Calculated properties

* ordered GaTe₀.₂₅Se₀.₅S₀.₂₅ [P3m1, no. 156], uniaxial strain ∥ [112̄0]: +1%: PBE+D3(BJ) reciprocal of the direction-averaged inverse hole effective mass 0.262 mₑ, E_strain 0.567 meV per atom, uniaxial stress (tension positive) 0.786 GPa
* MgY₂H₈, two-dimensional structure: HSEsol calculated band-gap energy 3.90 eV
* KF [Fm-3m], +1% uniaxial strain along [001]: PBE+D3(BJ) atomic volume 19.2 Å³/atom [measured: unstrained KF (Fm-3m): volume 19.11 Å³/atom (diffraction)]
* LuBiIn2O6 [P-3m1]: HSEsol calculated E_g (direct) 3.239 eV
* Pb₃ZrSn₂O₉ [Pmm2, no. 25], -0.5% biaxial strain parallel to (001): r²SCAN reciprocal of the direction-averaged inverse hole effective mass 0.756 mₑ, E_strain 0.573 meV per atom, avg. in-plane stress (+ = tension) -1.310 GPa
* AuIn [P4/mmm, no. 123], under uniaxial strain of +3% in the [001] direction, other dimensions fixed: MACE-MPA-0 (machine-learned potential) lowest optical-branch frequency at the BZ center (negative for an imaginary mode) 41.47 cm-1
* TiNbO₄ [Pmma, no. 51], uniaxial strain ∥ [010]: -1.5%: GGA-PBEsol (remark: doubtful: the average over energy may be far from the value at the Fermi level itself, and can even change the other way) DOS near E_F (about ±0.4 eV) 0.605 states/eV per atom
* Nb₃CN [R3m, no. 160]: PET-OMAD-S (machine-learned potential) Hill shear modulus 75.80 GPa, VRH Young's modulus 204.9 GPa, elastic stiffness c11 378.2 GPa, elastic stiffness c12 129.0 GPa, elastic stiffness c13 177.8 GPa, elastic stiffness c33 346.0 GPa
* AgInTe2 [I-42d]: GGA-PBE atomic volume 35.0 Å³/atom [measured: volume 33.02 Å³/atom (diffraction)]
* Ge₂Sb₂SeTe₄ [Cm, no. 8]: GGA-PBEsol lattice constant a 13.18 Å, unit cell dimension b 5.952 Å, unit-cell edge length c 9.368 Å, ρ 6.202 g/cm³, average nearest-neighbor distance 2.798 Å, ∠(a, c) of the conventional cell 134.5 °
* hexagonal perovskite rubidium nickel trichloride, under uniaxial strain of +2% in the [0001] direction, other dimensions fixed: GGA-PBE maximum atom-resolved spin moment 1.491 Bohr magnetons, E_strain 1.177 meV per atom, uniaxial stress (tension positive) 0.971 GPa [measured: unstrained RbNiCl3 (P63/mmc): ordered moment 1.2 μB (for Ni, neutron diffraction)]
* AlAu [R-3m]: GGA-PBE DOS near E_F (about ±0.2 eV) 0.356 states/eV per atom
* TaRuCuCo [Pmmm], at 7.5 GPa: r²SCAN net spin moment 0.22 μ_B/atom
* ordered W₀.₅Mo₀.₅S₀.₅Se₁.₅ [P3m1, no. 156], under uniaxial strain of +1.6% in the [112̄0] direction, other dimensions fixed: vdW-DF-cx calculated band-gap energy 0.50 eV
* Rb₂SrSnBr₆ [P2₁/c, no. 14]: GGA-PBE ρ 3.619 g/cm³, average nearest-neighbor distance 3.111 Å, lattice constant a 11.58 Å, unit cell dimension b 8.055 Å, unit-cell edge length c 8.429 Å, ∠(a, c) of the conventional cell 90.41 °
* ordered Al₀.₅Ga₀.₅P₀.₂₅As₀.₇₅ [Pm, no. 6]: PET-OMat-S (machine-learned potential) atomic volume 22.9 Å³/atom
* LiInC₁₂ [P6/mmm, no. 191]: PET-MAD-S 1.6 (machine-learned potential) elastic stiffness c11 624.8 GPa, elastic stiffness c12 134.2 GPa, elastic stiffness c13 2.33 GPa, elastic stiffness c33 41.15 GPa, elastic stiffness c44 -4.99 GPa
* Li₂VNbO₆ [R3̄, no. 148]: PET-OMAD-S (machine-learned potential) B_0 145 GPa
* lanthanum copper oxytelluride [P4/nmm, no. 129]: GGA-PBE calculated E_g (direct) 1.230 eV [measured: band gap 2.4 eV (powder, optical measurement)]
* wurtzite SiGe [P63mc]: PET-OMat-S (machine-learned potential) B_0 72 GPa
* YInAlN₃ [P2₁, no. 4], +3.6% shear, axes [100] and [010]: PBE0 calculated band-gap energy 3.88 eV
* ScBi2FeO6 [R3], +1.2% uniaxial strain along [0001]: GGA-PBEsol lattice constant a 5.632 Å, unit-cell edge length c 14.24 Å, ρ 7.830 g/cm³, average nearest-neighbor distance 2.058 Å, shortest bond length from Bi to its first coordination sphere 2.286 Å, longest Bi bond length in the first coordination shell 2.492 Å
* W₂MoS₄Se₂ [Cm, no. 8]: HSE06@PBE calculated E_g (direct) 2.138 eV
* GaAlO₃ [Cm, no. 8], uniaxial strain ∥ [001]: -1%: PET-MAD-S 1.6 (machine-learned potential) atomic volume 9.9 Å³/atom